Simulation summary

DD-RSH-CAM with spin-orbit coupling predicts that β-gallium sesquioxide (C2/m) has a theoretical excess of the least direct gap over the band gap by DD-RSH-CAM of 0.00 eV.
r2SCAN meta-GGA predicts that a (101)-oriented surface of Pd6 Si1 (Cmcm) has a work function of 4.79 eV.
r²SCAN+U gives Cr3 Fe3 Li4 O16 Sb2 (Cm) a bulk modulus of 156 GPa.
r2SCAN meta-GGA gives Ba3Ta4O12F2 (R-3m) a bulk modulus of 147 GPa.
r2SCAN meta-GGA predicts that a (0001)-oriented surface of B2 K3 O12 Ta3 (P-62m) has a surface energy of 0.74 J/m².
r2SCAN meta-GGA gives N6 Ti1 Zr5 (P6_3/mcm) a magnetic moment of 0.00 μB per atom.
r²SCAN+rVV10 predicts that NaP (P212121) has a volume of 20.7 Å³ per atom. Experiment gives it a volume of 21.60 Å³/atom (diffraction).
r2SCAN meta-GGA predicts that Ga1 P3 Sr3 (Cmce) has a formation energy of -1.19 eV per atom.
r²SCAN+rVV10 gives a (102)-oriented surface of Ag1 Cd1 Cu1 Si1 Te4 (I-4) a surface energy of 0.49 J/m².
r²SCANh gives Zn7BeIn8Al8O32 (Fmm2) a theoretical band gap of 3.26 eV.
r²SCAN+rVV10 gives Hg2 O4 U1 (P-1) (spin-restricted) a formation energy of -1.98 eV per atom.
r2SCAN meta-GGA gives LuNiO3 (lutetium nickelate) (Pnma) a shear modulus of 93 GPa and a Young's modulus of 243 GPa.